Compound  Symmetry  Case  Functional  Remark  Result  experimental value
WMo₃N₄  No. 187  -  MACE-MPA-0 (machine-learned potential)  -  elastic stiffness coefficient c44 195.0 GPa; Poisson's ratio ν_H in the Hill approximation 0.289; longitudinal sound velocity v_l (polycrystalline) 8.026 km/s; polycrystalline transverse sound velocity 4.370 km/s; Debye temperature Θ_D from the average sound velocity 675.0 K  -
stishovite (silica)  -  (100) surface plane, 16.9 Å film  PBE0@PBE  -  calculated bandgap 7.27 eV  bulk SiO2 (P42/mnm): optical gap = 8.75 eV (single crystal, 290 K, optical absorption threshold)
Hf₂ZrCN₂  No. 107  Ti at the Hf position (next to 1 C and 5 N), 25% Ti  optB88-vdW  -  DOS within ~0.4 eV of E_F 0.297 states/eV per atom  -
Ba₂Si₃Ge(010) slab  No. 44  7.1 Å film  GGA-PBE  -  calculated bandgap 0.00 eV  -
A15 V₃Ir  No. 223  neutral vanadium on the Ir site, 32-atom cell, V-rich  GGA-PBEsol  -  E_f -0.32 eV  -
Sn6Ge3Si5  Cm  -  MACE-MPA-0 (machine-learned potential)  -  G_Hill 22.24 GPa; VRH Young's modulus 58.96 GPa; Poisson's ratio ν_H in the Hill approximation 0.326; Vickers hardness H_V from an empirical formula 3.358 GPa  -
Co₃Ni₃Sn₄Te₂S₂  No. 8  -  GGA-PBEsol  -  formation energy from the elements -0.26 eV atom⁻¹  -
InB₂N₃  No. 167  nanosheet, 3 layers  LDA  -  ionisation energy 5.81 eV  -
NbW(010) slab  No. 65  6.8 Å film  GGA-PBE  -  surface energy γ 2.76 J m⁻²  -
3C-silicon carbide(110) slab  No. 216  4.6 Å film, hydrogen-capped  LDA  -  calculated bandgap 2.56 eV  bulk SiC (3C, F-43m): band gap = 2.36 eV (300 K)
ilmenite-type zinc metastannate(0001) slab  No. 148  19.1 Å film  GGA-PBE  -  surface energy γ 0.32 J m⁻²  -
tin carbide (SnC)  No. 186  -  GGA-PBEsol  -  cell length a 3.558 Å; lattice parameter c 23.25 Å  -
RbK₂AgCr₂O₈  No. 164  -  vdW-DF-cx  -  formation energy from the elements -1.99 eV atom⁻¹  -
Na2TaNbO6  R3  -  GGA-PBE  -  mass density 5.188 g cm⁻³; mean nearest-neighbour distance 2.010 Å; cell length a 5.382 Å; lattice parameter c 15.92 Å; avg. distance from Nb to its 3 NNs 1.911 Å; avg. distance from Ta to its 3 NNs 1.916 Å  -
Cd₃SSeTe  No. 44  neutral S on the Se site, 30-atom cell, from the pure elements  LDA  doubtful: it includes the strain energy of another functional's geometry  E_f -0.07 eV  -
WMoSe₄  No. 187  Bi at the Mo position, 1 in 4  PBE+D3(BJ)  -  substitution energy E_sub 5.16 eV  -